Computed values

At the r²SCAN+D3(BJ) level, Y5In3O12 (P1) (remark: doubtful) shows a hole effective mass m_h* harmonically averaged over directions of 4.045 m₀.
According to GGA-PBEsol, Cu_i[0] in copper (I4/mmm, no. 139) (27-atom supercell at -0.8% equibiaxial strain parallel to (001), pure elements as reservoirs) (remark: doubtful: it includes the strain energy of another functional's geometry) has an E_f of 3.84 eV.
At the DFT-LDA level, the (100) surface of D023 hafnium trialuminide (I4/mmm, no. 139) (5.9 Å thin film) shows a density of states within about 0.2 eV of the Fermi energy of 0.642 states/eV per atom.
According to rev-vdW-DF2, Zn substituting for Si (next to 5 Si, 2 Ta and 3 W) in TaWGeSi3 (Amm2) (1 in 18) has a density of states within about 0.4 eV of the Fermi energy of 0.283 states/eV per atom.
According to GLLB-SC, a 2D form of MoW2S5Te (Cm, no. 8) (2L) has a calculated bandgap of 1.42 eV.
According to DFT-LDA, Au substituting for Cd in ZrCd2 (Fd-3m) (1 in 16) (remark: doubtful) has a density of states within about 0.4 eV of the Fermi energy of 1.074 states/eV per atom.
At the PET-MAD-S 1.6 (machine-learned potential) level, AuCuSn8 (C222) shows a Hill shear modulus of 14.45 GPa and an aggregate Young's modulus Y (VRH) of 39.79 GPa.
According to AM05, WSeS (Cm) (remark: doubtful: it includes the strain energy of another functional's geometry) has a ΔE_mix vs. R3m WS2 and R3m WSe2 of -2.725 meV atom⁻¹.
At the r²SCAN level, zinc-blende aluminum arsenide shows an atomic volume of 22.9 Å^3/atom. Experimentally, it has a volume of 22.67 Å³/atom (diffraction).
According to DFT-LDA, a 2D form of berndtite (tin disulfide) (P-3m1, no. 164) (1 layer thick) has a calculated minimum vertical band gap of 1.660 eV. In the lab, bulk SnS2 (CdI2 type, P-3m1) shows a smallest direct gap of 2.88 eV (single crystal, forbidden direct transitions, optical absorption).
At the GGA-PBEsol level, the (010) surface of FeLa2O2S2 (C2/m, no. 12) (7.8 Å thin film) shows a largest local spin magnetic moment μ_spin of 3.349 μB.
According to HSE06@PBE, the (100) surface of BeLiAs (P4/nmm, no. 129) (7.5 Å thin film) has a valence band maximum below the vacuum level of 4.47 eV.
According to DFT-LDA, the (10-10) surface of AgCoSb2 (P-3m1, no. 164) (10.4 Å thin film) has a surface energy γ of 0.94 J/m^2.
According to GGA-PBEsol, a (001)-oriented film of niobium monocarbide (about 11 Å thick, with hafnium in place of the outermost niobium) has a work function of 3.39 eV.
According to DFT-LDA, the (100) surface of MgSiO3 (C2/m) (15.5 Å film) has a valence band maximum below the vacuum level of 6.78 eV.
At the GGA-PBE level, B_i[0] in Al2Ru4NbTi (R-3m, no. 166) (32-atom supercell) shows a maximum atomic displacement in the host lattice of 0.482 Å.
According to GGA-PBE, Ga2AlInO6 (R3) has a formation energy per atom of -1.99 eV atom⁻¹.
At the r²SCAN level, SnGe2Si2 (R3m, no. 160) shows a density of states within about 0.4 eV of the Fermi energy of 0.050 states/eV per atom.
At the GGA-PBEsol level, Pb3S2Se (P-3m1, no. 164) shows a cell length a of 4.221 Å and a lattice parameter c of 10.35 Å.
At the GGA-PBE level, HfZrSi2O8 (I-4) shows an atomic volume of 10.0 Å^3/atom.
According to MACE-MPA-0 (machine-learned potential), Ta3HfSe3O5 (Pmm2, no. 25) has an atomic volume of 16.1 Å^3/atom.
According to DFT-LDA, Ni9PtFeMn (Amm2, no. 38) (remark: doubtful: it includes the strain energy of another functional's geometry) has a formation energy per atom of -0.03 eV atom⁻¹.
According to DFT-LDA, the (11-20) surface of ZnHg4SeTe4 (R3m, no. 160) (4.5 Å thin film) has a calculated minimum vertical band gap of 1.546 eV.
According to r²SCAN, the (11-20) surface of NiAs-type SnPt (P63/mmc, no. 194) (6.2 Å thin film) has a calculated bandgap of 0.00 eV. Experimentally, bulk SnPt (B8_1, P63/mmc) has a band gap of 0 eV (a metal, no gap).